DFT results

Crystal, Space group, Case, Functional, Computed smallest direct gap [eV], measured
WMoO6, Pmc21, "sheet, 3 layers", HSE06@PBE, 2.804, -
rutile GeO₂, "P4₂/mnm, tetragonal", "(101) surface, 9.6 Å thick layer", HSE06@PBE, 2.930, "bulk GeO2 (rutile, P42/mnm): band gap 4.68 eV"
TaNbO₅, "Cm, monoclinic", "(010) surface, 9.6 Å thick layer", HSE, 3.640, -
ordered W₀.₅Mo₀.₅Te₂, "Pmmn, orthorhombic", -, GGA-PBE, 0.810, -
orthorhombic InS, Pnnm, "(001) surface, 5.9 Å film", HSE, 1.687, "bulk InS (Pnnm): smallest direct gap 2.45 eV (single crystal, 290 K, electroreflectance)"
In2S3, R-3m, "sheet, 3 layers", r²SCAN+D4, 1.490, "bulk In2S3 (β, I41/amd): smallest direct gap 2.0 eV (300 K, optical)"
wulfenite (PbMoO4), I41/a, "(001) surface, 6.0 Å film", HSE06@PBE, 4.511, -
Sb₂Te₃, "R3̄m, rhombohedral", "atomically thin sheet, 1-layer", PBEsol+D3(BJ), 0.995, -